Formula, Space group, System, Method, Remark, Result, measured
trigonal Se, -, -, DFT-LDA, -, calculated width of the largest electronic gap close to EF 0.380 eV; calculated gap between the highest occupied and lowest unoccupied levels 0.380 eV, "band gap 1.8 eV (hexagonal selenium, quoted experimental value)"
TaRe₂ (110), I4/mmm, 8.9 Å thick, DFT (PBEsol), -, work function φ 4.8 eV, -
Al₃Zn (111), Pm3̄m, 9.3 Å thick, DFT (PBEsol), doubtful: it includes the strain energy of another functional's geometry, surface energy σ 0.9 J/m2, -
rock-salt ScN, Fm-3m, "(110) surface, 16.0 Å film", DFT (PBE), -, surface energy σ 2.7 J/m2, -
cubic ZrOS, -, -, DFT (PBE), -, ΔEf -2.5 eV/atom, -
Ni₂Al₅, P6₃/mmc, -, DFT-LDA, doubtful: it includes the strain energy of another functional's geometry, ΔEf -0.4 eV/atom, -
RhCoAl₂ (110), P4/mmm, 6.2 Å thick, DFT (PBEsol), -, electronic density of states near the Fermi level (within about 0.2 eV) 0.629 states/eV per atom; spin polarization ratio near the Fermi energy -10.14 %; largest on-site spin moment 0.219 μ_B, -
GaAlNAs (112̄0), P3m1, 7.0 Å thick, DFT (PBEsol), -, CBM depth below vacuum 4.0 eV, -
SnGe3Si2N8, Pm, "neutral N vacancy (site 4 of 8), 28-atom cell", DFT (PBEsol), doubtful, net μ_spin per cell 0.332 μ_B; largest on-site spin moment 0.018 μ_B, -
CuAgAl₂Se₄, I4̄, -, DFT (PBEsol), -, hole effective mass (harmonic mean over directions) 0.341 m₀; max. Γ phonon freq. (computed cell) 361.2 cm^-1; energy relative to the composition-weighted average of CuAlSe₂ and AgAlSe₂ in their I4̄2d forms 7.818 meV/atom, -
MgZnO2, P3m1, "Cu substituting for Zn (site 2 of 2), 1 in 8", DFT (PBEsol), -, net μ_spin per cell 1 μ_B; largest on-site spin moment 0.557 μ_B, -
HfNF, Pmn2₁, -, DFT (PBE), without LO-TO splitting, highest phonon wavenumber at q = 0 (without LO–TO splitting) 860 cm^-1, -
GaAlAs₂ (010), Cm, 8.0 Å thick, HSE06@PBE, -, calculated Eg 1.7 eV, -
Ni, -, "slab model of the (110) surface, with a thickness of about 7 Å", DFT (PBEsol), -, work function φ 4.6 eV, -
W2GeSi3, Cm, -, DFT (PBEsol), -, electronic density of states near the Fermi level (within about 0.4 eV) 0.163 states/eV per atom, -
Sn₂SiGeO₈, Immm, -, r2SCAN meta-GGA, doubtful: it includes the strain energy of another functional's geometry, energy relative to the composition-weighted average of SnGeO₄ and SnSiO₄ in their Cmmm forms 3.820 meV/atom, -